Simulation summary

InYRbCsO4 [P2/m] by r2SCAN meta-GGA => conduction-band effective mass 0.34 m_e
Ce2N2Se [P-3m1], -1% biaxial strain in the (0001) plane by PET-OMat-S (machine-learned potential) => volume 19 A^3/atom
GaPd2Sc [P4/mmm] by GGA-PBEsol (remark: without LO-TO splitting) => highest optical phonon frequency at Γ 267 cm-1
ordered Mg0.5Hg0.5I [P6_3/mmc] by PET-OMAD-S (machine-learned potential) => formation energy per atom -0.8 eV atom⁻¹
hexagonal WC, +0.8% uniaxial strain along [0001] by optPBE-vdW => volume 11 A^3/atom; vs experimental value: unstrained WC (P-6m2): volume = 10.38 Å³/atom (300 K, diffraction)
Sr2Ru4Si2AsP [Amm2], -3% uniaxial strain along [010] by GGA-PBEsol => near-Fermi-level density of states (DOS, window half-width ≈ 0.2 eV) 0.478 states/eV per atom, σ_uniaxial (tensile > 0) -7.880 GPa
Sc3MgO [Pm-3m] by TM => volume 18 A^3/atom
Al4P2AsSb [Amm2], -1.5% biaxial strain in the (001) plane by M06-2X => calculated minimum direct band gap 3.427 eV
GaAgSTe [I2_12_12_1] by PET-OMAD-S (machine-learned potential) => formation energy per atom -0.3 eV atom⁻¹
RbKPdBr4 [Pmmm] by vdW-DF2 => lowest optical phonon frequency at Γ (imaginary shown as negative) 57.08 cm-1
Ti2AlN [P63/mmc], +2% uniaxial strain along [1-100], other dimensions held by GGA-PBEsol (remark: without LO-TO splitting) => highest optical phonon frequency at Γ 612 cm-1
HfRuAl2 [F-43m] by r2SCAN meta-GGA (remark: doubtful: the gap is so narrow that the bands may be inverted) => harmonic mean of the directional hole effective masses 0.457 m_e